First-principles data

Compound  Space group  System  Method  Ionization energy [eV]  measured
wurtzite AlN(10$\bar{1}$0)  P6$_{3}$mc  10.8 Å film  PBEsol  5.7  AlN (P63mc): ionisation energy 9.5 eV (air-exposed epitaxial film, unchanged after sputter and anneal, synchrotron ARUPS)
galena (PbS)  Fm$\bar{3}$m  (001) slab, 14.7 Å film  HSEsol  4.6  PbS (Fm-3m): ionisation energy 5 eV (photoemission threshold)
CdHgTe2  Pmn21  (100) surface, 4.6 Å film  PBEsol  5.4  -
PbCdSSe(11$\bar{2}$0)  R3m  6.0 Å film  LDA  5.1  -
ZnSiN$_{2}$(11$\bar{2}$0)  P3m1  7.6 Å film  PW91  5.2  -
Na$_{2}$ZnGeO$_{4}$(010)  C222$_{1}$  7.7 Å film  HSE06@PBE  6.2  -
RbPb2AsBr2  P-6m2, #187  (11-20) surface, 4.3 Å film  PBEsol  4.4  -
NaCl-type BaO(110)  -  7.8 Å film  HSE06@PBE  3.8  BaO (Fm-3m): ionisation energy 5 eV (photoemission threshold)
B4 MgSe(11$\bar{2}$0)  -  8.4 Å film  r2SCAN+D3(BJ)  6.6  -
GaInO3  R-3  (0001) surface, 18.8 Å film  PBE+D4  6.2  -
Rb2KCrF6  Fm-3m  (110) surface, 6.3 Å film  PBE  3.8  -
zinc-blende ZnTe(110)  -  10.9 Å film  HSE06  5.7  ionisation energy 5.75 eV ((110) face)
WS$_{3}$  P4/ncc  2D form, 1 layer  rev-vdW-DF2  5.9  -
Hf2SeS3  -  sheet  PBEsol  6.1  -
MgZn2S2Se  P3m1  (11-20) surface, 5.9 Å film  PBEsol  5.9  -
half-Heusler LiCdAs(110)  F$\bar{4}$3m  4.5 Å film  PBEsol  4.4  -